HSE predicts that In3GaAl2Sb6 (space group Cm) (Cm order with 67% unlike pairs) has a cell volume per atom of 32.0 Å³ per atom.
In experiments on C6H4S4 (P21/c), the volume is 14.38 Å³/atom (290 K, diffraction). r2SCAN+rVV10 gives alpha-tetrathiafulvalene (C6H4S4) a cell volume per atom of 13.5 Å³ per atom.
r²SCAN predicts that PtNi (space group Pmmn) (+2% uniaxial strain along [001]) has a cell volume per atom of 13.3 Å³ per atom.
r2SCAN+D3(BJ) predicts that Pd2Sn3 (space group P6_3/mmc) (-4.5% biaxial strain in the (10-10) plane) has a cell volume per atom of 20.5 Å³ per atom.
GGA-PBEsol predicts that Y2Cr2B3 (space group C2/m) has a cell volume per atom of 14.9 Å³ per atom.
MACE-MPA-0 (machine-learned potential) gives BaMgAg2Al (space group I-4m2) (+1% uniaxial strain along [110]) a cell volume per atom of 25.6 Å³ per atom.
PET-MAD-S 1.6 (machine-learned potential) predicts that CsKBi3 (space group Fmmm) (remark: doubtful: it relaxed to a cell whose proportions differ from the given one's by over 8%) has a cell volume per atom of 48.2 Å³ per atom.
In the lab, ZrRuSi (P-62m) shows a volume of 15.78 Å³/atom (diffraction). SOGGA predicts that ZrRuSi (space group Pnma) has a cell volume per atom of 15.7 Å³ per atom.
MACE-MPA-0 (machine-learned potential) predicts that Y3CuS6 (space group P-1) has a cell volume per atom of 22.5 Å³ per atom.
MACE-MPA-0 (machine-learned potential) predicts that Pt4Cu3Al (space group I4/mmm) (+1% biaxial strain in the (001) plane) has a cell volume per atom of 14.0 Å³ per atom.
r²SCAN gives Ti5MoCu2 (space group I4/mmm) a cell volume per atom of 15.3 Å³ per atom.
LDA gives ordered BBr1.5I1.5 (space group P-6) (at 1 GPa) a cell volume per atom of 29.2 Å³ per atom.